Simulation summary

* GaAl3N4 (space group #156), (11-20) surface, 6.3 Å thick film: HSE06@PBE calculated smallest direct gap 3.784 eV; vs lab value: Al0.75Ga0.25N (alloy, wurtzite, P63mc): band gap = 5.25 eV (film, 300 K, deep-UV photoluminescence)
* cubic Ag2O (space group Pn-3m): HSEsol calculated smallest direct gap 1.180 eV; vs lab value: band gap = 1.2 eV
* cubic strontium fluoride (space group #225), (110) surface, 4.1 Å thick film: GGA-PBEsol calculated smallest direct gap 5.919 eV
* Li2ScBiS4 (space group #12), (010) surface, 9.4 Å thick film: GGA-PBEsol calculated smallest direct gap 1.365 eV
* TiSnS4 (space group #74), (110) surface, 5.0 Å thick film: HSE calculated smallest direct gap 1.601 eV
* TaVO5 (space group #11): HSE calculated smallest direct gap 3.641 eV
* wolframite-type magnesium tungsten oxide (space group #13): HSE06@PBE calculated smallest direct gap 5.255 eV; vs lab value: band gap = 4.06 eV (wolframite, direct, optical absorption)
* Al5P2As3 (space group #44), (100) surface, 4.0 Å thick film: GGA-PBEsol calculated smallest direct gap 2.041 eV
* zinc-blende GaN (space group F-43m), (110) surface, 11.0 Å film: PBE0@PBE calculated smallest direct gap 3.648 eV; vs lab value: bulk GaN (F-43m): band gap = 3.28 eV
* rock salt strontium sulphide (space group #225), (001) surface, 12.1 Å thick film: GGA-PBEsol calculated smallest direct gap 2.446 eV; vs lab value: bulk SrS (NaCl type, Fm-3m): smallest direct gap = 4.83 eV (single crystal, 2 K, direct gap at X point)
* 3R-tungsten disulphide, two-dimensional structure, number of layers: 3: vdW-DF-cx calculated smallest direct gap 1.801 eV; vs lab value: bulk WS2 (3R, R3m): smallest direct gap = 2.06 eV (77 K, A exciton transition energy, exciton binding not added)
* MgZnO2 (space group #156): GGA-PBEsol calculated smallest direct gap 1.543 eV; vs lab value: MgZnO2 (alloy, P63mc): band gap = 4.5 eV (film)
* CdBiO2Br (space group #11), (010) surface, 6.3 Å thick film: GGA-PBEsol calculated smallest direct gap 2.929 eV
* InGaP2 (space group P3m1), (11-20) surface, 4.0 Å film: PBE+D3 calculated smallest direct gap 1.966 eV; vs lab value: bulk Ga0.5In0.5P (alloy, F-43m): band gap = 1.92 eV (298 K, totally disordered alloy, near 1:1 Ga:In)
* indium monosulfide (space group #160), two-dimensional structure, number of layers: 4: r2SCAN+D3(BJ) calculated smallest direct gap 1.424 eV; vs lab value: bulk InS (orthorhombic, Pnnm): smallest direct gap = 2.58 eV (single crystal, 10 K, optical absorption)
* orthorhombic zinc silicon nitride (space group #33), (010) surface, 12.6 Å thick film: GGA-PBE calculated smallest direct gap 2.662 eV